Computed values

Within DFT-PBEsol, NbMoN2 (P-3m1) (uniaxially strained by -3% along [0001]) is found to have a volume of 10.0 Å³ per atom. In3AlN4 (C2/m) was studied in DFT (LDA), where its volume equals 11.5 Å³ per atom. CuCoS2 (P-6m2) was studied in PBE+D3(BJ), where its volume equals 15.8 Å³ per atom. Within SCAN, YScN2 (P4/mmm) is found to have a volume of 13.1 Å³ per atom. Within rev-vdW-DF2, SnGe7Se8 (Cm) is found to have a volume of 24.0 Å³ per atom. Hf3Zr3WN7 (I4mm) was studied in PET-OMAD-S (machine-learned potential), where its volume equals 11.3 Å³ per atom. Ba2Cd2BiAsF2 (P4mm) was studied in PET-MAD-S 1.6+D3(BJ) (machine-learned potential), where its volume equals 24.7 Å³ per atom. Within rigid-ion Morse (force field), tetragonal barium titanate (P = 2 GPa) (remark: doubtful) is found to have a volume of 12.7 Å³ per atom. Experimentally, BaTiO3 (P4mm) at ambient pressure has a volume of 12.81 Å³/atom (298 K, diffraction). ZrTiSe4 (P2/m) (+2.4% biaxial strain in the (100) plane) was studied in PBE+D3(BJ), where its volume equals 23.2 Å³ per atom. As measured, unstrained ZrTiSe4 (P2/m) has a volume of 23.13 Å³/atom (diffraction). Within PET-MAD-S 1.6 (machine-learned potential), monoclinic cobalt monogermanide ((001) biaxial strain, ε = +1.6%) is found to have a volume of 13.2 Å³ per atom. Within CHGNet 0.3.0 (machine-learned potential), FePt3 (P4/mmm) ((001) biaxial strain, ε = +0.75%) is found to have a volume of 14.8 Å³ per atom. Experiment gives unstrained FePt3 (Pm-3m) a volume of 14.42 Å³/atom (diffraction). VCrSe2 (C2/m) (uniaxially strained by -1.2% along [010]) was studied in PET-OMat-S (machine-learned potential), where its volume equals 17.7 Å³ per atom. Within MACE-MPA-0 (machine-learned potential), InAl2P3 (Pmm2) is found to have a volume of 22.5 Å³ per atom. Within DFT-r2SCAN, marcasite-type osmium diphosphide (uniaxially strained by +2% along [100]) is found to have a volume of 14.9 Å³ per atom. When unstrained OsP2 (Pnnm) is measured, the volume is 14.64 Å³/atom (diffraction). Within GFN1-xTB (tight binding), W4SeS7 (Cm) is found to have a volume of 17.3 Å³ per atom. KSrHfBiO6 (F-43m) was studied in DFT-PBE, where its volume equals 14.6 Å³ per atom. Within SevenNet-0+D3(BJ) (machine-learned potential), WSeS (P-6m2) (-2.25% uniaxial strain along [11-20]) is found to have a volume of 18.7 Å³ per atom. Within DFT-PBE, CrVO2S2 (Cmmm) is found to have a volume of 13.2 Å³ per atom. GeSiO4 (Imm2) (P = 5 GPa) was studied in DFT-PBE, where its volume equals 16.6 Å³ per atom. Within DFT-PBEsol, ZrHfO4 (R-3m) is found to have a volume of 10.7 Å³ per atom. Within DFT-PBEsol, SnGeSiN4 (Pm) (uniaxially strained by -0.5% along [100]) is found to have a volume of 12.7 Å³ per atom. Cd2TeSe (Cm) was studied in vdW-DF-cx, where its volume equals 31.1 Å³ per atom. Nb6InPb (Pm-3) was studied in MACE-MPA-0 (machine-learned potential), where its volume equals 19.2 Å³ per atom. Within MACE-MPA-0 (machine-learned potential), Ga5AlN2P4 (Cm) (uniaxially strained by -3% along [010]) is found to have a volume of 17.3 Å³ per atom.